First-principles data

Q: What does LDA give for Ga₂InPSb₂ [No. 119]?
A: The volume per atom is 27 Å³ per atom.

Task: estimate the LDA result for 2H-tin(IV) sulfide (-1% biaxial strain in the (0001) plane).
Answer: volume per atom 22 Å³ per atom

Experiment gives CoSi2 (Fm-3m) a volume of 12.87 Å³/atom (diffraction).
Q: What does MACE-MPA-0 (machine-learned potential) give for fluorite-type cobalt disilicide?
A: The volume per atom is 13 Å³ per atom.

Experimentally, unstrained NiB (Cmcm) has a volume of 8.02 Å³/atom (diffraction).
Task: estimate the CHGNet 0.3.0 (machine-learned potential) result for CrB-type nickel monoboride (-3.6% biaxial strain in the (100) plane).
Answer: volume per atom 8 Å³ per atom

When TaAl3 (I4/mmm) at ambient pressure is measured, the volume is 15.75 Å³/atom (293 K, diffraction).
Q: What does PET-MAD-S 1.6 (machine-learned potential) give for D022 TaAl3 [I4/mmm] (at 9 GPa)?
A: The volume per atom is 15 Å³ per atom.

Q: What does GGA-PBEsol give for AsBGaSb [No. 160] (+0.8% biaxial strain in the (0001) plane)?
A: The volume per atom is 21 Å³ per atom.

Measurements on SrSe (Fm-3m) find a volume of 30.23 Å³/atom (diffraction).
Q: What does r²SCAN give for B1 strontium selenide?
A: The volume per atom is 31 Å³ per atom.

In experiments on GeO2 (P42/mnm), the volume is 9.26 Å³/atom (diffraction).
Task: estimate the GGA-PBEsol result for GeO₂ (germania) [No. 141].
Answer: volume per atom 11 Å³ per atom

Task: estimate the CHGNet 0.3.0 (machine-learned potential) result for MoW₃ [No. 123].
Answer: volume per atom 16 Å³ per atom

When LuBO3 (R-3c) is measured, the volume is 11.31 Å³/atom (diffraction).
Task: estimate the GGA-PBEsol result for β-lutetium borate.
Answer: volume per atom 11 Å³ per atom

Q: What does GGA-PBEsol give for As₂BGa [No. 115]?
A: The volume per atom is 18 Å³ per atom.

Q: What does GGA-PBEsol give for CsCl-type TaW?
A: The volume per atom is 17 Å³ per atom.

In experiments on CdS (F-43m), the volume is 24.81 Å³/atom (diffraction).
Q: What does GGA-PBE give for hawleyite (cadmium sulphide)?
A: The volume per atom is 26 Å³ per atom.

Experimentally, ScSb (Fm-3m) has a volume of 25.14 Å³/atom (diffraction).
Q: What does GGA-PBEsol give for rock-salt ScSb [Fm-3m]?
A: The volume per atom is 25 Å³ per atom.

Q: What does PET-MAD-S 1.6 (machine-learned potential) give for AuCuPd₂Sn₂ [No. 164]?
A: The volume per atom is 17 Å³ per atom.

Q: What does AM05 give for BGaNP [No. 156]?
A: The volume per atom is 12 Å³ per atom.